Sr2AuBi in Fm-3m, (110) surface, 5.6 Å film / HSE06 / theoretical E<sub>g</sub> 0.56 eV
Ca1 N2 Sn1 in R-3m, no. 166 / HSE06 / theoretical E<sub>g</sub> 2.73 eV; vs observed: band gap = 2.3 eV (UV-vis diffuse reflectance)
barium zincate (BaZnO<sub>2</sub>) in Pna2<sub>1</sub>, (100) slab, slab thickness = 9.5 Å / PBEsol / theoretical E<sub>g</sub> 1.61 eV
(010) Sc<sub>3</sub>CoAg<sub>2</sub> surface in Cmmm, slab thickness = 6.8 Å / HSE12s / theoretical E<sub>g</sub> 0.00 eV